First-principles data

When a copper-on-mercury substitution (next to 3 Se and 1 Te) in ordered HgSe₀.₅Te₀.₅ (R3m) (site fraction 1/14) is calculated with DFT (PBEsol), the lattice parameter along the a axis is 4.413 angstrom, the unit-cell parameter c is 21.89 angstrom, the average bond length at the dopant site (4 nearest neighbors) is 2.455 angstrom and the change in cell volume per atom is -3.180 %.
We ran DFT (PBEsol) on Hf substituting for Ti (site 3 of 3) in VTi3Si4 (Pmmm) (1 in 12) and found that its lattice parameter along the a axis is 3.533 angstrom, its b lattice parameter is 4.200 angstrom, its unit-cell parameter c is 7.512 angstrom, its average bond length at the dopant site (12 nearest neighbors) is 2.788 angstrom and its change in cell volume per atom is 1.345 %.
In the lab, Al2O3 (C2/m) shows a = 11.854, b = 2.904, c = 5.622 Å (neutron powder diffraction, on the paper's own axes). We ran DFT (PBE) on theta-Al2O3 (C2/m) and found that its lattice parameter along the a axis is 11.93 angstrom, its b lattice parameter is 2.941 angstrom and its unit-cell parameter c is 5.670 angstrom.
We ran DFT (PBE) on a sulfur-on-fluorine substitution (next to 2 Co and 1 Mn) in MnCoF₄ (Cmm2) (site fraction 1/16) and found that its lattice parameter along the a axis is 6.819 angstrom, its b lattice parameter is 6.966 angstrom, its unit-cell parameter c is 3.290 angstrom, its average bond length at the dopant site (3 nearest neighbors) is 2.182 angstrom and its change in cell volume per atom is 2.171 %.
When ordered W₀.₅Mo₀.₅Al₅ (P312) is calculated with DFT (PBEsol), the lattice parameter along the a axis is 4.877 angstrom and the unit-cell parameter c is 8.827 angstrom.
When CuAu-I ordered In₀.₅Ga₀.₅As is calculated with DFT (PBEsol), the lattice parameter along the a axis is 4.145 angstrom, the unit-cell parameter c is 5.909 angstrom, the density is 5.468 g/cm^3, the mean NN distance is 2.513 angstrom and the mean bond length at the As site for 4-fold coordination is 2.547 angstrom.
When an aluminum-on-silicon substitution in fluorite-type cobalt disilicide (site fraction 1/16) is calculated with DFT (PBEsol), the lattice parameter along the a axis is 5.330 angstrom, the average bond length at the dopant site (4 nearest neighbors) is 2.359 angstrom and the change in cell volume per atom is 0.997 %.
When a gold-on-magnesium substitution in MgInAlO₄ (R3m) (site fraction 1/4) is calculated with DFT (PBEsol), the lattice parameter along the a axis is 3.314 angstrom, the unit-cell parameter c is 25.40 angstrom, the average bond length at the dopant site (4 nearest neighbors) is 2.189 angstrom and the change in cell volume per atom is 2.700 %.
When Sn substituting for In (next to 2 N) in In4P2NSb (Pmm2) (25% Sn) is calculated with DFT (PBE), the lattice parameter along the a axis is 4.125 angstrom, the b lattice parameter is 4.274 angstrom, the unit-cell parameter c is 11.76 angstrom, the average bond length at the dopant site (2 nearest neighbors) is 2.312 angstrom and the change in cell volume per atom is 1.125 %.
When a bromine-on-tellurium substitution in WVS₂Te₂ (P6̄m2) (site fraction 1/8) is calculated with PBE+D3(BJ), the lattice parameter along the a axis is 3.268 angstrom, the unit-cell parameter c is 13.06 angstrom, the average bond length at the dopant site (3 nearest neighbors) is 2.519 angstrom and the change in cell volume per atom is -0.074 %.
In the lab, YbH2 (Pnma) shows a = 5.871, b = 3.561, c = 6.763 Å (diffraction, on the paper's own axes) and a density of 8.09 g/cm³ (orthorhombic). We ran DFT (PBEsol) on orthorhombic ytterbium dihydride and found that its lattice parameter along the a axis is 5.625 angstrom, its b lattice parameter is 3.480 angstrom, its unit-cell parameter c is 6.558 angstrom, its density is 9.059 g/cm^3, its mean NN distance is 2.232 angstrom and its shortest nearest-neighbor distance is 2.171 angstrom.
When Pt₃TeSe₅ (P3m1) is calculated with PBE+D3(BJ), the lattice parameter along the a axis is 3.824 angstrom and the unit-cell parameter c is 14.52 angstrom.